How well do first-principles methods describe cubic perovskite KCoF3?

Curie-Weiss temperature. Calculations give -207 K with r2SCAN+U fit to orders and -207 K with r2SCAN+U. Measurements give -125 K.

Lattice constant a. Calculations give 4.044 Å with r2SCAN+D4, 4.083 Å with PBE0, 4.064 Å with r2SCAN-L, 4.071 Å with optB88-vdW, 4.099 Å with PBE, 4.071 Å with LAK, 4.085 Å with HSE06, 4.137 Å with PBE+U, 3.942 Å with LDA, 4.051 Å with r2SCAN, 4.063 Å with MS2, 4.048 Å with r2SCANh, 4.021 Å with PBEsol and 4.085 Å with PBE+D3. In the lab it is 4.069 Å, 4.08 Å (perovskite, cubic perovskite cell), 4.069 Å (cubic, single crystal, 294.6 K, X-ray Bond technique) and 4.069 Å (cubic perovskite, single crystal, 293 K, X-ray diffraction).